HSE06@PBE run on KBiTe2 (R-3m) finished: computed Eg = 1.56 eV
LDA run on TiNi (R-3m, #166), at 9 GPa finished: computed Eg = 0.00 eV; vs experimental value: TiNi (phase not stated) at ambient pressure: band gap 0 eV (metallic, no gap)
r2SCAN run on Pd3NiGe4 (Pm, #6), at 10 GPa finished: computed Eg = 0.00 eV
PBE0 run on InI (Cmcm, #63) finished: computed Eg = 2.38 eV
PBE+D3 run on In8TeS3Se4 (P3m1) (remark: doubtful: the gap is so narrow that the bands may be crossed or inverted) finished: computed Eg = 0.08 eV
r2SCANh run on Ti2PtNiGe2 (P-4m2, #115) finished: computed Eg = 0.86 eV
HSE06@PBE run on OsSnO (Pmn21, #31) (remark: doubtful: the step to a band edge, which was taken from another method's bands, may not hold here) finished: computed Eg = 1.30 eV
LDA run on cubic PbHfO3 (Pm-3m) finished: computed Eg = 2.39 eV; vs experimental value: PbHfO3 (perovskite, Pbam): band gap 3.4 eV (optical measurement)
LDA run on NaCl-type CaTe finished: computed Eg = 1.19 eV; vs experimental value: optical gap 4.1 eV
SCAN run on ordered W0.5Mo0.5Al5 (P312, #149) finished: computed Eg = 0.00 eV
HSE06@PBE run on InAlP2 (P-4m2), +1.6% biaxial strain in the (001) plane, other dimensions held finished: computed Eg = 2.13 eV; vs experimental value: Al0.5In0.5P (alloy, F-43m): smallest direct gap 2.61 eV (film, 6e+17 carriers per cm³, p-type cladding layer in laser structure, photoreflectance)
optB88-vdW run on Al2B2N3Sb (P-6m2, #187) finished: computed Eg = 0.00 eV
GW (G0W0 from PBE) run on anatase-type SnO2 (I41/amd), -1.2% biaxial strain in the (001) plane finished: computed Eg = 3.24 eV; vs experimental value: SnO2 (P42/mnm): band gap 3.6 eV (n-type)
HSE06@PBE run on Ta2NbSbO10 (Pm, #6), +2% uniaxial strain along [100] finished: computed Eg = 2.64 eV
MS2 run on AgCuNiSn (Pmn21, #31) finished: computed Eg = 0.00 eV
HSE03 run on Cu4TiS4 (I-42m), at 20 GPa finished: computed Eg = 2.19 eV